First-principles data

formula & symmetry & system & functional & remark & highest Γ-point phonon frequency [1/cm] & experiment \\
\hline
MgAl2O4 & Cmcm & +1% uniaxial strain along [001], other dimensions held & DFT (PBEsol) & without LO-TO splitting & 768 & unstrained MgAl2O4 (cubic spinel, Fd-3m): highest zone-centre phonon = 768 cm⁻¹ (single crystal, confocal Raman) \\